Calculated properties

## orthorhombic BaCoN (Pnma)
r²SCAN results
maximum local magnetic moment: 1.46 μ_B
μ0M: 0.00 T
magnitude of the spin polarisation P at the Fermi energy: 0.0 %

## orthorhombic K2MnSe2 (Ibam)
HSE results
maximum local magnetic moment: 4.34 μ_B
μ0M: 0.00 T
magnetic energy difference ΔE = E_other − EFM (lowest-energy other order): -112 meV per magnetic atom

## BaPdTiS3 (Cmcm)
r²SCAN results
remark: the magnetic order is undecided
maximum local magnetic moment: 0.15 μ_B
μ0M: 0.01 T
magnitude of the spin polarisation P at the Fermi energy: 48 %
magnetic energy difference ΔE = E_other − EFM (lowest-energy other order): 5 meV per magnetic atom

## orthorhombic KV2F7 (Imma)
r2SCAN+U+rVV10 results
maximum local magnetic moment: 1.55 μ_B

## monoclinic KPdIrF7 (C2/c)
r²SCAN results
maximum local magnetic moment: 1.32 μ_B
μ0M: 0.00 T
magnetic energy difference ΔE = E_other − EFM (lowest-energy other order): -20 meV per magnetic atom

## orthorhombic Mn3SeS2 (Cmcm)
r²SCAN results
maximum local magnetic moment: 4.27 μ_B
μ0M: 0.00 T
magnetic energy difference ΔE = E_other − EFM (lowest-energy other order): -205 meV per magnetic atom

## orthorhombic UWO5 (P2221)
r2SCAN+U results
remark: the magnetic order is undecided
maximum local magnetic moment: 0.99 μ_B
μ0M: 0.06 T
magnetic energy difference ΔE = E_other − EFM (lowest-energy other order): -11 meV per magnetic atom

## Ta2MnCo5B2 (P4/mbm)
GGA-PBE results
maximum local magnetic moment: 3.02 μ_B
μ0M: 0.49 T
magnitude of the spin polarisation P at the Fermi energy: 1 %
magnetic energy difference ΔE = E_other − EFM (lowest-energy other order): 30 meV per magnetic atom

## tetragonal UAsS (P4/nmm)
r2SCAN+rVV10 results
remark: the magnetic order is undecided
maximum local magnetic moment: 2.36 μ_B
μ0M: 0.49 T
magnitude of the spin polarisation P at the Fermi energy: 71 %
magnetic energy difference ΔE = E_other − EFM (lowest-energy other order): 1 meV per magnetic atom
measured: ordered moment = 1.14 μB (for U, neutron diffraction), saturation moment per atom = 0.39 μB (4.2 K, spontaneous moment from easy-axis magnetisation)

## hexagonal NaMnGe (P63/mmc)
r²SCAN results
maximum local magnetic moment: 4.13 μ_B
μ0M: 0.86 T
magnitude of the spin polarisation P at the Fermi energy: 83 %
magnetic energy difference ΔE = E_other − EFM (lowest-energy other order): 90.4 meV per magnetic atom

## CsCoS2 (Immm)
r2SCAN+rVV10 results
maximum local magnetic moment: 2.22 μ_B
μ0M: 0.00 T
magnetic energy difference ΔE = E_other − EFM (lowest-energy other order): -59 meV per magnetic atom

## MnHg4 (C2/m)
r²SCAN results
maximum local magnetic moment: 4.33 μ_B
μ0M: 0.00 T
magnitude of the spin polarisation P at the Fermi energy: 0.0 %
magnetic energy difference ΔE = E_other − EFM (lowest-energy other order): -13 meV per magnetic atom

## monoclinic Co6Ga2Se7S2 (Cm)
r²SCAN results
maximum local magnetic moment: 2.26 μ_B
μ0M: 0.00 T

## tetragonal NiRh2O6 (P42/mnm)
r2SCAN+U results
maximum local magnetic moment: 1.42 μ_B
μ0M: 0.14 T
magnitude of the spin polarisation P at the Fermi energy: 44 %
magnetic energy difference ΔE = E_other − EFM (lowest-energy other order): 17 meV per magnetic atom

## orthorhombic Li2MnTe2 (Ibam)
r2SCAN+rVV10 results
maximum local magnetic moment: 4.11 μ_B
μ0M: 0.00 T
magnetic energy difference ΔE = E_other − EFM (lowest-energy other order): -245 meV per magnetic atom

## SrCoGe2O6 (P63)
r2SCAN+U results
remark: the magnetic order is undecided
maximum local magnetic moment: 2.55 μ_B
μ0M: 0.27 T
magnetic energy difference ΔE = E_other − EFM (lowest-energy other order): 0.0 meV per magnetic atom